Calculated properties

bismuth(III) bromide [P-31m] | PBE+D3(BJ) | static εr: 12.0
Ga3InO6 [Cm] | HSE06@PBE | calculated electronic band gap: 3.60 eV [experiment: (In0.25Ga0.75)2O3 (alloy): band gap = 4.55 eV (PLD film)]
AsClTi [P3m1] | PET-OMAD-S+D3(BJ) (machine-learned potential) | B0: 31 GPa
TmN [Fm-3m] | SevenNet-l3i5 (machine-learned potential) | mean atomic volume: 13.9 Å3/atom [experiment: volume = 13.90 Å³/atom (diffraction)]
CO2Sn2 [I-4m2] | r2SCAN+rVV10 | formation energy: -0.61 eV atom⁻¹
AlLaS8Ta2 [Cm] | r2SCAN+rVV10 | mean atomic volume: 23.4 Å3/atom
HfO4V [I-4m2], biaxially strained by -3% in the (001) plane | DFT (PBE) (remark: doubtful) | strain-induced change in total energy: 19.94 meV atom⁻¹
RuSi2 [Fm-3m] | PET-OMat-S (machine-learned potential) (remark: doubtful: the cell is unstable against strain in DFT) | B0: 168 GPa
SnSi6C7 [I-4m2], -1% biaxial strain in the (001) plane | DFT (PBE) (remark: doubtful) | mh* (harmonic average over directions): 0.773 m₀
SSeZn2 [Cm] | DFT (PBEsol) | cell parameter a: 14.41 Å | b-axis lattice constant: 3.883 Å | c-axis lattice parameter: 9.268 Å | density: 4.827 g/cm3 | mean nearest-neighbour distance: 2.353 Å | lattice parameter β (conventional cell): 105.7 degrees
InGaSb2 [Pmn21] | r2SCAN meta-GGA | density: 5.574 g/cm3 | mean nearest-neighbour distance: 2.695 Å | cell parameter a: 4.484 Å | b-axis lattice constant: 8.992 Å | c-axis lattice parameter: 6.326 Å | mean distance between the antimony site and the 4 closest atoms: 2.749 Å
AgH4O4Sb [P2/m], with the lattice vectors of AgH4AsO4 | DFT-LDA | mh* (harmonic average over directions): 1.361 m₀
body-centered cubic molybdenum | DFT (PBEsol) | mean atomic volume: 15.4 Å3/atom [experiment: volume = 15.58 Å³/atom (diffraction)]
C3Si [P3m1] | PET-MAD-S 1.6 (machine-learned potential) | mean atomic volume: 8.0 Å3/atom
MgO2Sn [P4mm] | vdW-DF | mean atomic volume: 19.8 Å3/atom
zirconium(IV) silicate [F-43m] | MACE-MPA-0 (machine-learned potential) | Hill-averaged shear modulus GH: 15.52 GPa | Hill-averaged Young's modulus: 44.25 GPa | elastic constant C11: 113.2 GPa | elastic constant C12: 92.58 GPa | elastic constant C44: 20.41 GPa | νH: 0.426 [experiment: ZrSiO4 (I41/amd): shear modulus = 109.3 GPa (single crystal, 295 K, Voigt-Reuss-Hill average of measured adiabatic elastic constants); ZrSiO4 (phase not stated): Poisson's ratio = 0.25 (298 K); ZrSiO4 (zircon, I41/amd): Young's modulus = 206 GPa]
elemental iron [Fm-3m] | WC | elastic constant C12: 100.1 GPa | elastic constant C44: 238.9 GPa
Ta3RuCo2Si3 [Pmma] | DFT (PBE) | mean atomic volume: 14.1 Å3/atom
Ge2Ni5Si3 [P4/mmm] | DFT (PBEsol) | mean atomic volume: 11.7 Å3/atom
Ge2C3 [R-3m] | r2SCAN+SOC | me*: 0.18 m₀
Hf2MgO6Zn [R3] | r2SCAN meta-GGA (remark: doubtful: it includes the strain energy of another functional's geometry) | formation energy: -3.21 eV atom⁻¹
MnO2Zn [Cm] | DFT (PBEsol) | mean distance between the manganese site and the 4 closest atoms: 2.007 Å
fluorite-type lutetium dihydride | DFT (PBEsol) | mean atomic volume: 10.2 Å3/atom [experiment: volume = 10.62 Å³/atom (diffraction)]
InO3Sc [Cm] | DFT (PBEsol) | formation energy: -2.54 eV atom⁻¹
4H-SiC [P63mc], -2.4% biaxial strain in the (0001) plane, other dimensions held | DFT (PBEsol) (remark: without LO-TO splitting) | highest optical phonon frequency at Γ: 941 cm^-1 [experiment: unstrained SiC (3C (zinc blende), F-43m): highest zone-centre phonon = 797.5 cm⁻¹ (292 K, FTIR reflectance)]
ReRu [R-3m] | r2SCAN meta-GGA (remark: doubtful: it includes the strain energy of another functional's geometry) | formation energy: 0.06 eV atom⁻¹
body-centered cubic elemental lead | LDA (VWN) | calculated electronic band gap: 0.00 eV [experiment: Pb (Fm-3m): band gap = 0 eV (a metal, no gap)]
rock-salt SnTe [Fm-3m], -1% biaxial strain in the (110) plane | revPBE | strain-induced change in total energy: 1.733 meV atom⁻¹ | mean in-plane normal stress in the tension-positive convention: -0.783 GPa
Ge7S8Sn [Cm] | r2SCAN+rVV10 | mh* (harmonic average over directions): 1.149 m₀
Cu6GeZn [P-6m2] | DFT (PBEsol) | DOS within ~0.2 eV of EF: 0.304 states/eV per atom
GaInSe2, nanosheet | DFT (PBEsol) | me*: 0.15 m₀
AlC3W4 [P6_3/mmc] | MACE-MPA-0 (machine-learned potential) | mean atomic volume: 11.7 Å3/atom